| Compound | Space group | System | Method | Result | experimental value |
|---|---|---|---|---|---|
| NdVGe3 | No. 194 | - | r²SCAN | G 65 GPa; Young's modulus (Y) 159 GPa | - |
| ThTaN3 | Pnma | - | HSE06 | calculated direct band gap 1.53 eV; calculated band gap with SOC 1.43 eV; density ρ 11.65 g/cm^3; decomposition energy ΔEd (compound minus competing phases) -166 meV atom⁻¹ | - |
| PtN2 | Pa-3 | - | r2SCAN, averaged at 300 K, over all directions | avg. mh* 0.31 mₑ | - |
| Fe2ReAl | P4/mmm | (101) surface | r²SCAN | surface energy γ 2.87 J m-2 | - |
| SnP2S6 | No. 146 | - | r2SCAN+rVV10 | average volume per atom 22.6 Å³/atom | - |
| HfZrAs | Pnnm | - | r²SCAN | total magnetic moment per atom 0.00 μB/atom | - |
| Sc2WRu3 | Cmmm | neutral W vacancy | r²SCAN | M_tot(with vacancy) − M_tot(pristine) 0.00 μB | - |
| AlRuO4 | No. 109 | - | r²SCAN | K0 237 GPa | - |
| petzite Ag3AuTe2 | - | - | HSE06 with spin-orbit coupling where it matters, averaged at 300 K, over all directions | average effective mass of holes with the HSE06 hybrid functional 0.82 mₑ | - |
| schafarzikite-type MnSb2O4 | - | - | r2SCAN+U | maximum magnetic moment on an individual atom 4.21 μB; saturation magnetization 0.00 T; ferromagnetic stabilization energy relative to the lowest competing magnetic order -26 meV per magnetic atom | ordered moment 4.52 μB (for Mn, neutron powder diffraction) |
| Nb5Mo | C2/m | - | r2SCAN+rVV10 | K0 190 GPa | - |
| Ac4InTe3 | No. 65 | - | r²SCAN | formation enthalpy -1.49 eV/atom | - |
| HfZnGe2(112) | No. 129 | - | learned potential, on a structure that it relaxed and DFT didn't | CO adsorption energy from a machine learning potential (structure relaxed with that potential, not DFT) -1.17 eV | - |
| TiTa6W5 | Immm | (001) surface | r²SCAN | r2SCAN-calculated energy of nondissociative adsorption of CO2 -3.05 eV | - |
| Rb2In4O7 | No. 162 | - | r²SCAN | total magnetic moment per atom 0.00 μB/atom | - |
| Ca2ZrO4 | No. 55 | - | PBE0 | calculated energy gap 6.26 eV | - |